DFT results

| Crystal | Space group | Case | Theory | Remark | Calculated smallest direct gap [eV] | expt. |
|---|---|---|---|---|---|---|
| orthorhombic BeBrCl | Ima2 | - | HSE06@PBE | - | 7.047 | - |
| rhombohedral lead cadmium selenide (PbCdSe2) | R-3m | - | TPSS | - | 0.689 | - |
| GaAlPAs | Pmm2 | -2.4% uniaxial strain along [010], other dimensions held | WC | - | 1.099 | - |
| rhombohedral Cd2SnGeO6 | R3 | - | hybrid DFT (HSE06) | - | 2.150 | - |
| rhombohedral SnGeBi2Te5 | R3m | +4.5% [1-100]/[0001] shear strain | rev-vdW-DF2 | - | 0.373 | - |
| trigonal In2Ge2O5 | P-3m1 | - | hybrid DFT (HSE06) | - | 1.229 | - |
| cubic lutetium yttrium aluminum oxide (LuYAl2O6) | Fm-3m | - | DFT (r2SCAN) | - | 3.516 | - |
| wurtzite MgTe | - | under 2 GPa pressure | GW (G₀W₀@PBE) | - | 3.974 | MgTe (β, wurtzite, P63mc) at ambient pressure: band gap = 3.49 eV (direct) |
| InGaAlAs3 | Pmm2 | - | revPBE+SOC | - | 0.463 | - |
| rutile TiO2 | P42/mnm | - | GFN1-xTB (tight binding) | - | 1.491 | smallest direct gap = 3.2 eV (rutile) |
| rhombohedral gallium aluminum oxide (GaAlO3) | R3 | cell parameters taken from InAlO3 | DFT-PBEsol | - | 2.525 | GaAlO3 (alloy, R-3c): band gap = 6.45 eV (film, XPS energy-loss onset) |
| trigonal Al2PAs | P3m1 | under uniaxial strain of -3% in the [0001] direction | PW91 | - | 1.658 | - |
| trigonal Al2AsSb | P3m1 | - | DFT (LDA) | - | 0.411 | - |
| Zn5S4Se | I-4m2 | - | PBE0 | - | 3.721 | - |
| wurtzite BeTe | - | - | DFT-PBEsol | - | 2.738 | BeTe (zinc blende, F-43m): smallest direct gap = 4.1 eV (300 K, optical reflection) |
| tetragonal barium hafnium zirconium oxide (Ba2HfZrO6) | I4/m | cell parameters taken from Sr2HfZrO6 | DFT-PBE | - | 3.513 | - |
| Bi2Te3 | R-3m | +1.5% biaxial strain in the (0001) plane, other dimensions held | HSE06@PBE | - | 0.492 | unstrained Bi2Te3 (R-3m): smallest direct gap = 0.18 eV |
| HfGeO4 | P-4m2 | on the lattice of HfZrO4 | HSE06@PBE | - | 1.212 | - |
| BaGaBO3Cl2 | P63/m | - | LAK | - | 5.151 | - |
| orthorhombic lead bromide (PbBr2) | Cmce | under biaxial strain of -1% in the (001) plane | GW (G₀W₀@PBE) | - | 3.744 | unstrained PbBr2 (Pnma): optical gap = 3.97 eV (8 K, polarized reflectance) |
| CaAl2HfO6 | R32 | at 5 GPa | DFT (LDA) | - | 3.972 | - |
| orthorhombic NaSH | Pbcm | - | PBE0@PBE | - | 5.013 | - |
| β-quartz GeO2 | P6_222 | under 4 GPa pressure | DFT-PBE | - | 3.332 | GeO2 (rutile, P42/mnm) at ambient pressure: band gap = 4.6 eV (single crystal, spectroscopic ellipsometry) |
| Sn3Pb3SeS2Te3 | Cm | - | HSE06@PBE | - | 0.628 | - |
| cubic sodium lead iodide (NaPbI3) | Pm-3m | - | GW (G₀W₀@PBE) | - | 1.888 | - |
| orthorhombic Pb4SSe3 | Pmm2 | - | HSE06@PBE | - | 0.622 | - |
| monoclinic MgZnSi2O6 | Cm | - | HSE06@PBE | - | 3.771 | - |
| trigonal lanthanum lutetium oxide (LaLuO3) | P3m1 | +6.75% [0001]/[1-100] shear strain | MS2 | - | 4.484 | LaLuO3 (Pnma): optical gap = 5.6 eV (at an unstated temperature, on a single crystal) |
| trigonal lead cadmium iodide (PbCdI4) | P3m1 | (0001)-plane biaxial strain: +3.6%, cell clamped out of plane | HSEsol | doubtful: the step to a band edge, which was taken from another method's bands, may not hold here | 2.919 | - |
| periclase (MgO) | - | under biaxial strain of +2% in the (001) plane | GW (G₀W₀@PBE) | - | 6.845 | unstrained MgO (NaCl type, Fm-3m): band gap = 8.0 eV |
| cuprite (Cu2O) | - | under biaxial strain of +2.4% in the (001) plane | DFT-PBEsol | - | 0.471 | unstrained Cu2O (Pn-3m): band gap = 2.17 eV (300 K, direct) |
| alpha-GeTe | R3m | +2.25% biaxial strain in the (0001) plane | HSE06@PBE | - | 1.034 | - |